Computed values

With MACE-MPA-0 (machine-learned potential), we obtain for orthorhombic OsB2 (Pmmn) (-1.2% biaxial strain in the (010) plane) an atomic volume of 8.9 A^3/atom. Experiment gives unstrained OsB2 (Pmmn) a volume of 9.18 Å³/atom (diffraction).
With GGA-PBEsol, we obtain for ZnTe (F-43m) (+1% uniaxial strain along [111]) a theoretical band-gap energy of 1.21 eV. Experiment gives unstrained ZnTe (cubic, F-43m) a band gap of 2.26 eV (300 K).
Calculations on Al3AsSb2 (P3m1) (-1.5% [0001] uniaxial strain) with WC yield a theoretical band-gap energy of 0.41 eV.
Calculations on D022 TiAl3 (I4/mmm) (+0.8% uniaxial strain along [001]) with DFT-LDA yield a frequency of the lowest Γ-point optical mode (negative values denote imaginary frequencies) of 199.1 cm-1.
Calculations on HfTi3C4 (P4/mmm) with r²SCAN yield a frequency of the lowest Γ-point optical mode (negative values denote imaginary frequencies) of 151.3 cm-1.
With GGA-PBEsol, we obtain for B2PSb (R3m) (+3% isotropic strain within the (0001) plane) (remark: without LO-TO splitting) a highest phonon wavenumber at q = 0 (without LO–TO splitting) of 743 cm-1.
With GW (G₀W₀@PBE), we obtain for fluorite cadmium fluoride (Fm-3m) (+0.8% isotropic strain within the (001) plane) a theoretical band-gap energy of 5.37 eV. Experimentally, unstrained CdF2 (Fm-3m) has a band gap of 8.0 eV (approximate).
With DFT-LDA, we obtain for Ru2RhNi (P3m1) an atomic volume of 12.5 A^3/atom.
With SCC-DFTB (tight binding), we obtain for silver (5 GPa) a DOS within ~0.2 eV of EF of 0.325 states/eV per atom and an average band velocity magnitude at EF of 11.93 10⁵ m/s.
With GGA-PBEsol, we obtain for zinc oxide (-1.5% isotropic strain within the (0001) plane) an ε⊥ (normal to the (0001) plane) of 1.509 %.
With PBE0@PBE, we obtain for KI (Fm-3m) a theoretical minimum direct band gap of 5.731 eV. In experiments on it, the band gap is 6.3 eV (direct).
Calculations on zinc-blende ZnS with Stillinger-Weber (force field) yield a compression modulus of 79 GPa. In experiments on it, the bulk modulus is 77.6 GPa (zincblende).
With PW91, we obtain for TaWAl6 (Cmmm) a heat of formation of -0.22 eV atom⁻¹.
With r²SCAN, we obtain for TiTaCo6 (P-6m2) a compression modulus of 254 GPa.
Calculations on Zn2HgSeTe2 (I-4m2) with PET-OMAD-S (machine-learned potential) yield an atomic volume of 28.1 A^3/atom.
Calculations on B2 TiOs (Pm-3m) with DFT-LDA yield a DOS within ~0.2 eV of EF of 0.199 states/eV per atom and an average band velocity magnitude at EF of 8.185 10⁵ m/s.